DFT results

Experiment gives Co2FeSi (Fm-3m) a Curie temperature of 1100 K (by vibrating-sample magnetometry, on a polycrystal). PBE linear response, Monte Carlo gives Co2FeSi (space group Fm-3m) (transition: Curie) a linear-response Curie temperature TC of 1031 K. Experiment gives MnNiSb (F-43m) a Curie temperature of 728 K (half-Heusler). r2SCAN linear response, Monte Carlo predicts that half-Heusler MnNiSb (transition: Curie) has a linear-response Curie temperature TC of 930 K.